DFT results

B3AlP3Sb (Cm); r²SCAN; E_f: -0.2 eV/atom
monoclinic Bi2CaIn4 (C2/m); N12; V/N: 27 Å3/atom
ZrVCr4 (F-43m); r²SCAN+rVV10; density of electronic states g(E) within roughly 0.4 eV on either side of the Fermi level: 0.756 states/eV per atom; mixing enthalpy with respect to Fd-3m ZrCr2 and Fd-3m VCr2: 23.82 meV atom⁻¹
tetragonal AlHfY (P4/nmm); r²SCAN; E_f: -0.3 eV/atom
NbMo2Ir (Ama2); PBEsol; V/N: 16 Å3/atom
orthorhombic ordered Sn0.25Si0.75 (Pmmn), biaxial ε∥ = -1.5%, (010) plane; PET-OMat-S (machine-learned potential) (remark: without LO-TO splitting); highest Γ-point phonon frequency: 492 cm⁻¹
Ru4GeSi (P4/mmm); r²SCAN-L; density of electronic states g(E) within roughly 0.2 eV on either side of the Fermi level: 1.322 states/eV per atom
cubic IrPTi (F-43m), at a pressure of 2 GPa; r²SCAN; calculated E_gap: 1.2 eV
tetragonal Hf2Rh3Sc (P4/mmm); r²SCAN; V/N: 17 Å3/atom
Au2CdGeTe4 (I-42m), on the lattice of Au2CdSiTe4; PBEsol; minimum optical phonon frequency ω_min at the Γ point (imaginary modes negative): 11.11 cm⁻¹
orthorhombic HNSr (Pnma); revM06; calculated smallest direct gap: 4.735 eV
InGaZnO4 (R3m), -1% biaxial strain in the (0001) plane; optPBE-vdW; E_strained − E_unstrained: 2.162 meV atom⁻¹; average in-plane stress (tensile positive): -2.682 GPa
In2CoSn (P63/mmc); r²SCAN (remark: doubtful: the cell is unstable against strain in DFT); C11: 24.91 GPa; C12: 157.8 GPa; C13: 55.22 GPa; C33: 74.14 GPa; C44: 3.85 GPa
monoclinic F8MoOW (Cm); PBEsol+DMFT; maximum long-time d-shell magnetic moment in the paramagnetic phase: 1.722 μB; max. instantaneous d moment: 2.058 μB
cubic Ce3CoSn (Pm-3m); PBEsol; C44: 29.54 GPa; highest spin magnetic moment among all atomic sites: 0.469 μB; Poisson's ratio νH in the Hill approximation: 0.367; longitudinal acoustic velocity (polycrystalline average): 3.428 km s⁻¹; isotropic aggregate VS: 1.573 km s⁻¹; Debye temperature from elastic constants: 178.8 K
hexagonal IrRu3 (P63/mmc); MS2; density of electronic states g(E) within roughly 0.2 eV on either side of the Fermi level: 0.843 states/eV per atom
zircon-type bismuth orthovanadate, +0.8% [100] uniaxial strain; MACE-MPA-0 (machine-learned potential) (remark: without LO-TO splitting); highest Γ-point phonon frequency: 861 cm⁻¹; vs lab value: unstrained BiVO4 (I41/amd): highest zone-centre phonon = 858 cm⁻¹ (Raman)
InAl3Sb3As (R3m); HSE06; calculated smallest direct gap: 0.441 eV; hole effective mass mh* harmonically averaged over directions: 0.174 mₑ
hexagonal-diamond germanium, -1.5% [1-100] uniaxial strain; r²SCAN (remark: doubtful: the gap is so narrow that the bands may be crossed or inverted); calculated smallest direct gap: 0.079 eV
trigonal Hf3S3Se2Te (P3m1), biaxial ε∥ = +1.5%, (0001) plane; r²SCAN+D3(BJ); minimum optical phonon frequency ω_min at the Γ point (imaginary modes negative): 17.38 cm⁻¹
orthorhombic Hf4N (Cmmm); HSE06; V/N: 19 Å3/atom
cubic InLiNbRh (F-43m); HSE06; calculated smallest direct gap: 1.455 eV
tetragonal Ru4Ti3W (P4/mmm); PET-OMat-S (machine-learned potential); V/N: 15 Å3/atom
trigonal BaNbO9Sn2Sr2 (P3m1); LDA (remark: doubtful: a missing or small moment may come from starting with too little spin, or none); calculated E_gap: 0.0 eV
monoclinic Ag2AlInO4 (C2/m); LDA (VWN) (remark: doubtful: it includes the strain energy of another functional's geometry); mixing enthalpy with respect to R-3m AgAlO2 and R-3m AgInO2: 53.17 meV atom⁻¹
tetragonal CdNaRbTe2 (I-4m2); PBEsol; E_f: -0.8 eV/atom
hexagonal AgSiSr (P63/mmc); SCAN; density of electronic states g(E) within roughly 0.2 eV on either side of the Fermi level: 0.757 states/eV per atom
monoclinic Co4LuY3 (Cm), at a pressure of 7.5 GPa; r²SCAN; V/N: 18 Å3/atom
monoclinic B3Ca5FO9 (Cm), at a pressure of 8 GPa; WC; calculated smallest direct gap: 4.611 eV
orthorhombic CoPd5 (Cmmm); PET-OMat-S (machine-learned potential) (remark: without LO-TO splitting); highest Γ-point phonon frequency: 211 cm⁻¹
1T-platinum(IV) sulfide, biaxial ε∥ = -3%, (10-10) plane; HSE06+D3; calculated smallest direct gap: 1.618 eV
orthorhombic Fe2GdMn2Si4Y (C222); PBEsol; density of electronic states g(E) within roughly 0.4 eV on either side of the Fermi level: 0.669 states/eV per atom; spin polarization near the Fermi level: -30.01 %; highest Γ-point phonon frequency of the simulation cell: 419.6 cm⁻¹; highest spin magnetic moment among all atomic sites: 6.974 μB; mixing enthalpy with respect to I-4m2 YMnFeSi2 and I-4m2 GdMnFeSi2: 0.070 meV atom⁻¹